cubic Cs2NaFeF6 [Fm-3m, No. 225] by MACE-MPA-0 (machine-learned potential) => vL (polycrystal) 3.776 km/s, vt (polycrystal) 2.027 km/s, θD from the mean sound velocity 257.2 K
orthorhombic FeCoPt [Pnma, No. 62] by GGA-PBEsol => vL (polycrystal) 4.838 km/s, vt (polycrystal) 2.263 km/s, θD from the mean sound velocity 327.4 K
tetragonal VRuFe2 [P4/mmm, No. 123] by GGA-PBEsol => vL (polycrystal) 6.591 km/s, vt (polycrystal) 3.578 km/s, θD from the mean sound velocity 523.9 K
TiIrO4 [Pmmm] by GGA-PBEsol => vL (polycrystal) 7.024 km/s, vt (polycrystal) 3.497 km/s, θD from the mean sound velocity 533.9 K
cubic Pd3Sb [Pm-3m, No. 221], at the lattice parameters of Ni3Sb by PET-OMat-S (machine-learned potential) => vL (polycrystal) 6.848 km/s, vt (polycrystal) 2.949 km/s, θD from the mean sound velocity 423.2 K
tetragonal CoMn [P4/mmm, No. 123], at the lattice parameters of IrMn by GGA-PBEsol => vL (polycrystal) 4.089 km/s, vt (polycrystal) 2.860 km/s, θD from the mean sound velocity 397.0 K
cubic K2BiRuO6 [Fm-3m, No. 225] by MACE-MPA-0 (machine-learned potential) => vL (polycrystal) 5.040 km/s, vt (polycrystal) 2.759 km/s, θD from the mean sound velocity 370.5 K
CrMn2Ni [Fm-3m] by r²SCAN (remark: doubtful: the cell is unstable against strain in DFT) => vL (polycrystal) 5.683 km/s, vt (polycrystal) 2.927 km/s, θD from the mean sound velocity 404.3 K
B2 plutonium monotelluride by r²SCAN (remark: doubtful) => vL (polycrystal) 3.065 km/s, vt (polycrystal) 1.698 km/s, θD from the mean sound velocity 185.8 K
IrGe [P213] by MACE-MPA-0 (machine-learned potential) => vL (polycrystal) 4.311 km/s, vt (polycrystal) 1.798 km/s, θD from the mean sound velocity 247.4 K [expt.: IrGe (orthorhombic MnP-type, Pnma): Debye temperature 158 K (ceramic, calorimetric, low-temperature specific heat fit below 6 K)]
ScV2B6 [P63/mmc] by GGA-PBEsol => vL (polycrystal) 11.22 km/s, vt (polycrystal) 7.282 km/s, θD from the mean sound velocity 1177 K
tetragonal CoNi2Zn [P4/mmm, No. 123] by GGA-PBEsol => vL (polycrystal) 5.886 km/s, vt (polycrystal) 3.158 km/s, θD from the mean sound velocity 473.0 K
cubic ZrPd7 [Fm-3m, No. 225], at a pressure of 3 GPa by GFN1-xTB (tight binding) => vL (polycrystal) 4.419 km/s, vt (polycrystal) 1.975 km/s, θD from the mean sound velocity 261.7 K
spinel tricobalt tetraselenide by PET-OMat-S (machine-learned potential) => vL (polycrystal) 4.673 km/s, vt (polycrystal) 2.314 km/s, θD from the mean sound velocity 300.5 K
orthorhombic MoRuCoAl [Pmmm, No. 47] by HSE => vL (polycrystal) 6.609 km/s, vt (polycrystal) 3.671 km/s, θD from the mean sound velocity 510.6 K
cubic MgZrCoIn [F-43m, No. 216] by SevenNet-0 (machine-learned potential) => vL (polycrystal) 4.472 km/s, vt (polycrystal) 1.530 km/s, θD from the mean sound velocity 198.6 K
orthorhombic FeMnPtAu5 [Pmm2, No. 25] by r²SCAN => vL (polycrystal) 3.411 km/s, vt (polycrystal) 1.303 km/s, θD from the mean sound velocity 173.1 K
cubic TaMo15 [Pm-3m, No. 221] by GGA-PBEsol => vL (polycrystal) 6.378 km/s, vt (polycrystal) 3.371 km/s, θD from the mean sound velocity 450.7 K
cubic TmCd3 [Pm-3m, No. 221] by SevenNet-l3i5 (machine-learned potential) => vL (polycrystal) 3.040 km/s, vt (polycrystal) 1.442 km/s, θD from the mean sound velocity 168.4 K
antifluorite lithium telluride [Fm-3m, No. 225] by MACE-MPA-0 (machine-learned potential) => vL (polycrystal) 3.955 km/s, vt (polycrystal) 2.475 km/s, θD from the mean sound velocity 285.2 K
monoclinic Sb2AsTe [C2/m, No. 12] by r²SCAN => vL (polycrystal) 3.497 km/s, vt (polycrystal) 1.476 km/s, θD from the mean sound velocity 163.8 K
cubic Cu3IrGa8 [Pm-3m, No. 221] by PET-OMat-S (machine-learned potential) => vL (polycrystal) 3.652 km/s, vt (polycrystal) 1.528 km/s, θD from the mean sound velocity 200.6 K
cubic Be4FeGe [F-43m, No. 216] by optPBE-vdW => vL (polycrystal) 6.603 km/s, vt (polycrystal) 3.506 km/s, θD from the mean sound velocity 559.6 K
cubic TiPt7 [Fm-3m, No. 225] by PET-OMat-S (machine-learned potential) => vL (polycrystal) 4.133 km/s, vt (polycrystal) 1.895 km/s, θD from the mean sound velocity 254.9 K
cubic Ti3Ge [Pm-3n, No. 223] by MACE-MPA-0 (machine-learned potential) => vL (polycrystal) 6.447 km/s, vt (polycrystal) 3.495 km/s, θD from the mean sound velocity 466.2 K
KFeO3 [Pm-3m] by PET-OMat-S (machine-learned potential) => vL (polycrystal) 6.568 km/s, vt (polycrystal) 3.897 km/s, θD from the mean sound velocity 558.6 K
trigonal HfMoNb [P3m1, No. 156] by r²SCAN => vL (polycrystal) 4.547 km/s, vt (polycrystal) 2.018 km/s, θD from the mean sound velocity 257.6 K
cubic NiAl2 [Fm-3m, No. 225] by PET-OMat-S (machine-learned potential) => vL (polycrystal) 6.173 km/s, vt (polycrystal) 3.015 km/s, θD from the mean sound velocity 406.7 K
cubic Cs2SnF6 (cesium hexafluorostannate) [Fm-3m, No. 225] by PET-MAD-S 1.6 (machine-learned potential) => vL (polycrystal) 3.148 km/s, vt (polycrystal) 2.071 km/s, θD from the mean sound velocity 243.6 K
cubic Zr3As4 [I-43d, No. 220] by SevenNet-l3i5 (machine-learned potential) => vL (polycrystal) 5.252 km/s, vt (polycrystal) 2.426 km/s, θD from the mean sound velocity 302.5 K
CoNi7 [Fm-3m] by SevenNet-0 (machine-learned potential) => vL (polycrystal) 6.081 km/s, vt (polycrystal) 2.974 km/s, θD from the mean sound velocity 449.3 K
cubic Ti4Nb4W4CoCu3 [P-43m, No. 215] by MACE-MPA-0 (machine-learned potential) => vL (polycrystal) 5.052 km/s, vt (polycrystal) 2.415 km/s, θD from the mean sound velocity 323.8 K